Compound, Space group, Theory, Result, expt.
cubic BaZrO3, Pm-3m, optB88-vdW, G_H 97.42 GPa; Hill Young's modulus E_H 242.2 GPa; C11 307.4 GPa; C12 81.85 GPa; C44 88.34 GPa; polycrystalline Poisson's ratio ν (Hill average) 0.243, "shear modulus 103 GPa, Young's modulus 243 GPa, Poisson's ratio 0.31"
Hf3ScGa2Al2, C2/m, MACE-MPA-0 (machine-learned potential), G_H 61.23 GPa; Hill Young's modulus E_H 152.9 GPa; Γ-point frequency of the computational cell's topmost phonon branch 298.0 cm⁻¹; mixing energy relative to Sc₂GaAl and Hf₂GaAl in the Cmmm structure 11.31 meV/atom; polycrystalline Poisson's ratio ν (Hill average) 0.249; v_L (polycrystal) 4.593 km/s, -
Al₃GaP₂As₂, Pm, DFT (PBEsol), G_H 43.66 GPa; Hill Young's modulus E_H 110.6 GPa; mixing energy relative to Al₂PAs and Ga₂PAs in the Pmn21 structure -0.626 meV/atom; polycrystalline Poisson's ratio ν (Hill average) 0.266; calculated Vickers hardness (empirical relation) 6.592 GPa; v_L (polycrystal) 6.265 km/s, -
intermetallic CoAl₂, P3̄m1, PET-OMat-S (machine-learned potential), G_H 51.42 GPa; Hill Young's modulus E_H 134.4 GPa; C11 180.1 GPa; C12 102.7 GPa; C13 52.00 GPa; C33 272.5 GPa, -
cesium potassium telluride (CsKTe₃), Cmc2₁, PET-OMat-S (machine-learned potential), G_H 5.43 GPa; Hill Young's modulus E_H 14.11 GPa; polycrystalline Poisson's ratio ν (Hill average) 0.299; v_L (polycrystal) 2.127 km/s; polycrystalline transverse sound velocity 1.140 km/s; Θ_D (elastic) 107.3 K, -
Sn₂SiGeO₈, P1, DFT (PBEsol), G_H 12.13 GPa; Hill Young's modulus E_H 30.42 GPa; Γ-point frequency of the computational cell's topmost phonon branch 1020 cm⁻¹; mixing energy relative to SnSiO₄ and SnGeO₄ in the C2 structure 5.608 meV/atom; polycrystalline Poisson's ratio ν (Hill average) 0.254; v_L (polycrystal) 3.211 km/s, -
intermetallic TiMo₄, Fmmm, EAM (force field), G_H 99.20 GPa; Hill Young's modulus E_H 258.5 GPa; polycrystalline Poisson's ratio ν (Hill average) 0.303; v_L (polycrystal) 6.247 km/s; polycrystalline transverse sound velocity 3.323 km/s; Θ_D (elastic) 439.1 K, -
magnesium metasilicate (MgSiO₃), C2/m, MACE-MPA-0 (machine-learned potential), G_H 57.25 GPa; Hill Young's modulus E_H 154.4 GPa; Γ-point frequency of the computational cell's topmost phonon branch 951.0 cm⁻¹; polycrystalline Poisson's ratio ν (Hill average) 0.348; v_L (polycrystal) 8.344 km/s; polycrystalline transverse sound velocity 4.025 km/s, "MgSiO3 (Pnma): shear modulus 177 GPa (Brillouin scattering); MgSiO3 (enstatite, Pbca): Poisson's ratio 0.22; MgSiO3 (orthorhombic): longitudinal speed of sound 8.078 km/s (single crystal, 298 K, Hill average from single-crystal elastic constants, Brillouin scattering); MgSiO3 (perovskite, Pnma): transverse speed of sound 6.49 km/s (298 K, ultrasonic); MgSiO3 (phase not stated): Young's modulus 90 GPa (ceramic)"
intermetallic AgRh₃, Pm3̄m, PET-OMat-S (machine-learned potential), G_H 76.89 GPa; Hill Young's modulus E_H 203.5 GPa; Γ-point frequency of the computational cell's topmost phonon branch 214.9 cm⁻¹; enthalpy of mixing ΔH_mix with respect to pure Fm3̄m rhodium and Fm3̄m silver 277.0 meV/atom; polycrystalline Poisson's ratio ν (Hill average) 0.324; v_L (polycrystal) 5.035 km/s, -
CsRbPdBr5Cl, Imm2, PET-OMAD-S+D3(BJ) (machine-learned potential), G_H 10.07 GPa; Hill Young's modulus E_H 25.67 GPa; Γ-point frequency of the computational cell's topmost phonon branch 309.7 cm⁻¹; mixing energy relative to CsRbPdCl₆ and CsRbPdBr₆ in the F4̄3m structure 2.714 meV/atom; polycrystalline Poisson's ratio ν (Hill average) 0.275; v_L (polycrystal) 2.561 km/s, -
Cd₃ZnTe₂Se₂, Cmm2, Stillinger-Weber (force field), G_H 25.11 GPa; Hill Young's modulus E_H 64.82 GPa; Γ-point frequency of the computational cell's topmost phonon branch 286.3 cm⁻¹; mixing energy relative to Cd₃ZnSe₄ and Cd₃ZnTe₄ in the P4̄3m structure 14.93 meV/atom; polycrystalline Poisson's ratio ν (Hill average) 0.290; v_L (polycrystal) 3.839 km/s, -
Al₆As₂PSb₃, P31m, MACE-MPA-0 (machine-learned potential), G_H 30.40 GPa; Hill Young's modulus E_H 78.93 GPa; Γ-point frequency of the computational cell's topmost phonon branch 376.2 cm⁻¹; mixing energy relative to Al₂AsSb and Al₂PSb in the P3m1 structure -3.663 meV/atom, -